compound, space group, system, lab value, method, remark, maximum local spin moment [Bohr magnetons]
FePt₂Hg (110), P4/mmm, 6.1 Å film, -, DFT-r2SCAN, "doubtful: differences from other cells or methods may come from unequal k-meshes, smearings or other settings", 3.505
LiCoF4, P21/c, "neutral Co vacancy, 36-atom cell", -, DFT-PBE, not the ground state, 1.864
La3TiAl2O9, P-3m1, -, -, RPBE, -, 0.561
MgMnO₂, C2/m, -, -, DFT-PBEsol, -, 4.358
Zn2Mn3O8, P63mc, -, -, DFT-PBE, -, 2.703
ferric antimonate, -, "slab model of the (110) surface, about 7 Å thick (on the ordered crystal's own axes), with Se for the outermost O", -, DFT-HSE06, doubtful, 4.237
ZnGeFe₄O₈, F4̄3m, -, -, DFT-PBEsol, -, 3.804
H₁₂CrN₄Cl₂I, C2/m, -, -, r²SCAN+rVV10, -, 2.930
chromium orthoniobate (100), I4̄m2, 3.9 Å film, -, DFT-HSE06, -, 2.846
NiPO₃, C2/m, "ultrathin sheet, 2 layers", -, DFT (LDA), not the ground state, 1.506
Mg₃CdS₄, R3m, "substitutional In impurity at the Cd site, under -1.5% of biaxial strain in the (111) plane, 1 in 4", -, DFT-PBEsol, -, 0.233
europium sulphide, Fm3̄m, -, -, DFT-PBE, -, 7.051
Ba₂LaRuO₆, R3̄, -, "Ba2LaRuO6 (P-1): ordered moment 1.96 μB (powder, for Ru, neutron diffraction)", DFT-r2SCAN, -, 1.651
Na3BN2, P21/c, "neutral B vacancy, 24-atom cell", -, DFT-r2SCAN, doubtful, 0.568
trigonal elemental selenium, -, "substitutional Bi impurity, under +1.6% of biaxial strain in the (0001) plane, 1 in 27", -, DFT-HSE06, -, 0.054
VCrO2Cl2, -, sheet, -, PBE+D2, -, 2.422
VTeSe, P3m1, "ultrathin sheet, 1 layer", -, PBE+D3(BJ), -, 0.840
VSeO₄, P2₁/c, -, -, DFT-PBEsol, -, 0.646
MgEu (110), Pm3̄m, 11.3 Å film, -, PW91, -, 6.896
AgCu, -, "slab model of the (001) surface, about 9 Å thick, with Ni for the outermost Ag", -, DFT-PBEsol, -, 0.056
theophrastite (H₂NiO₂), -, -, "ordered moment 2 μB (beta, brucite type, powder, for Ni, neutron diffraction)", LDA+U, -, 1.709
CsCrCl3, C2/m, "(100) surface, 12.4 Å film", -, DFT (LDA), not the ground state, 3.999
FePI, Pmn21, "neutral Fe-on-P antisite, 24-atom cell", -, DFT-PBEsol, -, 2.620
β-trisilicon tetranitride, -, "substitutional C impurity at the N site (site 1 of 2), 1 in 16", -, DFT-PBEsol, -, 0.349
CeIr₂, Fd3̄m, "substitutional Fe impurity at the Ir site, 1 in 16", -, DFT-PBE, -, 2.328
L12 Ni₃Fe (111), -, 6.0 Å film, -, DFT-PBEsol, -, 2.908
calcite-type cadmium(II) carbonate, -, "substitutional B impurity at the C site, 25% B", -, DFT-r2SCAN, -, 0.237
MnN₂O₆, Pa3̄, -, -, DFT-PBE, -, 4.413
GeSi₅N₈, I4̄, "substitutional Bi impurity at the Si site (site 2 of 2), 1 in 10", -, DFT-r2SCAN, -, 0.154
Suzuki phase Na₆MnCl₈, -, -, -, r²SCAN+rVV10, -, 4.466
rhombohedral chromic bromide, -, -, "ordered moment 2.74 μB (rhombohedral layered, for Cr, 6 K, neutron powder diffraction)", DFT (LDA), -, 2.774
palladium, -, "slab model of the (101̄0) surface, about 14 Å thick, with Rh for the outermost Pd", -, DFT-PBE, doubtful, 0.343